Calculated properties

formula & symmetry & case & measured & method & remark & result \\
\hline
Ge15Si & P3m1 & +2.4% biaxial strain in the (0001) plane & - & HSE06 & doubtful: the step to a band edge, which was taken from another method's bands, may not hold here & calculated E_gap 0.0 eV \\
NiAs-type MgTe & - & (10-10) biaxial strain, ε = +2% & unstrained MgTe (P63mc): volume 32.42 Å³/atom (diffraction) & r²SCAN & - & cell volume per atom 27 Å³/atom \\
tetragonal Sr2HfRuO6 & No. 124 & - & - & GGA-PBEsol & doubtful: it includes the strain energy of another functional's geometry & formation energy per atom -2.7 eV/atom \\
monoclinic SnZn2SeTe2 & No. 8 & - & - & r²SCAN & - & hole effective mass (harmonic mean over directions) 0.434 m_e \\